Simulation summary

DFT (r2SCAN) predicts that Cu₃GaN (copper gallium nitride) (Pm-3m) (at p = 2.5 GPa) has a V/N of 12.0 A^3/atom.

GFN1-xTB (tight binding) gives Al₃PAs₂ (Imm2) a V/N of 21.5 A^3/atom.

WC gives HfW₃C₂ (hafnium tungsten carbide) (P6₃/mmc) ((0001) plane strained biaxially by -2%) a V/N of 12.9 A^3/atom.

PET-MAD-S 1.6 (machine-learned potential) gives HfNb₃N₄ (hafnium niobium nitride) (Pmm2) ((010) plane strained biaxially by -0.75%) a V/N of 10.7 A^3/atom.

DFT (LDA) predicts that GeSc₂SeTe₃ (Imm2) (-3% uniaxial strain parallel to [010]) has a V/N of 25.1 A^3/atom.

Measurements on unstrained SiO2 (Fd-3m) find a volume of 15.04 Å³/atom (diffraction). DFT-PBEsol predicts that SiO₂ (Fd-3m) ((111) plane strained biaxially by +0.5%) has a V/N of 17.2 A^3/atom.

MACE-MPA-0 (machine-learned potential) predicts that rock-salt CsBr (Fm-3m) (-4.5% biaxial strain in the (001) plane) has a V/N of 45.9 A^3/atom.

DFT-PBEsol predicts that WGe₂ (tungsten germanide) (I4/mmm) has a V/N of 14.9 A^3/atom.

DFT (r2SCAN) gives Ti₂HfMoSi₄ (titanium hafnium molybdenum silicide) (Pmm2) a V/N of 15.5 A^3/atom.

r²SCAN+D3(BJ) gives WReS4 (P-6m2) a V/N of 17.9 A^3/atom.

Experiment gives TiPt (Pm-3m) a volume of 16.26 Å³/atom (diffraction). MACE-MPA-0 (machine-learned potential) predicts that B19 TiPt (Pmma) has a V/N of 15.6 A^3/atom.

Measurements on Cu3As (P-3c1) find a volume of 13.48 Å³/atom (diffraction). PET-OMAD-S (machine-learned potential) gives Cu3As (P63/mmc) a V/N of 13.5 A^3/atom.

PET-OMAD-S (machine-learned potential) predicts that Al₃V₃N₈ (aluminum vanadium nitride) (R-3m) has a V/N of 9.6 A^3/atom.

PBE+U gives Eu₂Pt₆NiIn₁₆ intermetallic (Cmmm) a V/N of 22.7 A^3/atom.

PET-OMAD-S (machine-learned potential) gives InGa₃Al₂P₆ (indium gallium aluminum phosphide) (Cm) a V/N of 21.1 A^3/atom.

LDA+U predicts that Li₃AgO₃ (lithium silver oxide) (P4₂/mnm) has a V/N of 10.2 A^3/atom.